DFT results

- Ag$_{2}$MgSiSSe$_{3}$ (#8): OFR2 CBM effective mass 0.17 m_0
- Ni$_{4}$Co$_{4}$N (#139), +3.6% uniaxial strain along [001]: HSE06 calculated electronic band gap 0.00 eV
- Ba2PdS (R-3m): PBEsol atomic volume 32.6 Å^3/atom
- W$_{5}$Mo$_{2}$ (#166): PBEsol softest optical mode frequency at q = 0 (negative if unstable) 141.5 cm-1
- Cu$_{3}$KS$_{2}$ (#166): r2SCAN-L (remark: doubtful: the gap is so narrow that the bands may be crossed or inverted) calculated direct band gap 0.126 eV [measured: Cu3KS2 (C2/m): band gap = 1.46 eV (powder, UV-vis absorption)]
- Ru$_{2}$V$_{2}$Ti$_{2}$ZrHf (#115): PBEsol (remark: not the ground state) bulk elastic modulus 150 GPa
- PtCa$_{2}$O$_{4}$ (#65): vdW-DF2 calculated direct band gap 1.726 eV
- KAsTi2O6 (Amm2), at 6 GPa: r2SCAN atomic volume 11.6 Å^3/atom
- Cr$_{9}$W$_{4}$ (#166), -2.4% biaxial strain in the (0001) plane, other dimensions held: r2SCAN (remark: doubtful) E(ε) − E(0) 33.88 meV/atom
- ZrYNO$_{2}$ (#24), at 4 GPa: DD-PBE0 calculated electronic band gap 3.51 eV
- CaZn3In (I4mm), +2% biaxial strain in the (100) plane: MACE-MPA-0 (machine-learned potential) atomic volume 21.9 Å^3/atom
- SnCa$_{2}$S$_{2}$Se$_{2}$ (#139): PET-OMat-S (machine-learned potential) atomic volume 26.7 Å^3/atom
- Rb3VTe4 (I-43m): r2SCAN+D3(BJ)-ATM atomic volume 40.9 Å^3/atom
- 2H-AlN, +2.25% shear strain between [11-20] and [1-100]: PBEsol direction-averaged hole mass m$_{h}$ (harmonic mean) 0.681 m_0, E(ε) − E(0) 1.977 meV/atom, shear stress component 2.688 GPa
- scheelite-type VLuO$_{4}$ (#88), +1.6% biaxial strain in the (001) plane: HSE06 calculated direct band gap 4.266 eV, direction-averaged hole mass m$_{h}$ (harmonic mean) 2.394 m_0, E(ε) − E(0) 5.146 meV/atom, direction-averaged in-plane stress σ$_{ip}$ (positive for tension) 4.538 GPa [measured: VLuO4 (I41/amd): optical gap = 3.76 eV (at an unstated temperature, by optical absorption, on a single crystal)]
- Cd3Zn4SSe6 (Cm): r2SCAN atomic volume 24.7 Å^3/atom